Compound; Space group; Case; Method; Remark; Result; experiment
TiO2-II; Pbcn; +3% biaxial strain in the (010) plane, other dimensions held; vdW-DF-cx; -; calculated electronic band gap 2.3 eV; TiO2 (Pbcn): band gap = 3.18 eV (powder, nanostructure, valence-loss EELS and UV-VIS diffuse reflectance)
monoclinic NiPtHf2Si4; Pm; -; DFT (LDA); -; mean atomic volume 15 Å³/atom; -
monoclinic ordered Ga0.2Al0.8Sb; Cm; -; DFT (PBEsol); -; mean atomic volume 29 Å³/atom; -
trigonal ordered Ga0.5Al0.5N; P3m1; -; GW (G0W0@PBE); -; calculated electronic band gap 3.8 eV; -
tetragonal AgO4I; I-42m; -; PBE+D3(BJ); doubtful: the gap is so narrow that the bands may be crossed or inverted; calculated electronic band gap 0.1 eV; AgO4I (I41/a): band gap = 1.69 eV (direct)
monoclinic W2GaCuO8; C2/c; (100) in-plane biaxial strain of +1%; DFT (r2SCAN); -; electron band mass 1.86 m₀; -
orthorhombic Ti2ZrBa3O9; Pmm2; pressurized to 5 GPa; SevenNet-l3i5 (machine-learned potential); -; mean atomic volume 14 Å³/atom; -
trigonal TiSSe; P3m1; -; optB88-vdW; -; formation enthalpy -1.4 eV/atom; -
rhombohedral Tl3AsS3; R3m; pressurized to 1 GPa; DFT (PBEsol); -; electron band mass 0.27 m₀; -
orthorhombic Sn2ZrHfPb4O12; Amm2; -; PET-OMAD-S (machine-learned potential); -; mean atomic volume 14 Å³/atom; -
monoclinic AlGaNP; Cm; (010) in-plane biaxial strain of -2%; DFT (PBEsol); -; "first-shell Ga bond distance (max.) 2.247 Å; (010) out-of-plane strain 1.383 %"; -
rhombohedral zinc germanium dinitride (ZnGeN2); R3m; -; PET-MAD-S 1.6 (machine-learned potential); without LO-TO splitting; highest-frequency Γ mode without LO–TO splitting 800 cm⁻¹; ZnGeN2 (Pna21): highest zone-centre phonon = 785.9 cm⁻¹ (single crystal, polarized micro-Raman)
wurtzite zinc telluride; -; -; Stillinger-Weber (force field); -; mean atomic volume 28 Å³/atom; volume = 27.59 Å³/atom (diffraction)
Fe2Co2N; P4/mmm; -1.2% biaxial strain in the (001) plane; PET-OMat-S (machine-learned potential); -; "total energy per atom referenced to zero strain 3.371 meV per atom; ⟨σ∥⟩ (tension positive) -4.276 GPa"; -
corundum-type Ti2O3; R-3c; -0.5% uniaxial strain along [11-20]; DFT (PBE); -; mean atomic volume 11 Å³/atom; unstrained Ti2O3 (R-3c): volume = 10.53 Å³/atom (diffraction)
trigonal TlKBr2; P-3m1; -; HSE03; -; calculated minimum direct energy gap 3.943 eV; -
rhombohedral ordered Ge0.3Si0.7; R3m; (010) in-plane biaxial strain of +1.6%; GW (G0W0@PBE); -; calculated electronic band gap 0.7 eV; Ge0.3Si0.7 (alloy, amorphous): optical gap = 1.5 eV (film, hydrogenated (a-Si1-xGex:H))
orthorhombic LiPCrO4; Pnma; -; DFT (r2SCAN); -; largest single-site spin moment (m_max) 3.730 μB; -
trigonal Al3NP2; P3m1; in the Ga3NP2 lattice; DFT (PBE); -; lowest zone-centre optic mode frequency (negative when imaginary) 97.40 cm⁻¹; -
trigonal molybdenum sulfoselenide (MoSeS); P-3m1; (0001) in-plane biaxial strain of +0.8%; GLLB-SC; -; calculated minimum direct energy gap 0.809 eV; -
hexagonal La2Be3P4; P-6m2; -; DFT (PBE); -; mean atomic volume 22 Å³/atom; -
NdFe4Co2Ge6; Cmcm; -; DFT (PBE); -; mean atomic volume 14 Å³/atom; -
MoSe2; -; sheet, +2.4% uniaxial strain in its plane, at right angles to a shortest lattice vector; DFT (PBE); -; ionization potential (IP) 5.4 eV; -
rhombohedral RuMo; R-3m; -; DFT (PBEsol); -; formation enthalpy 0.1 eV/atom; -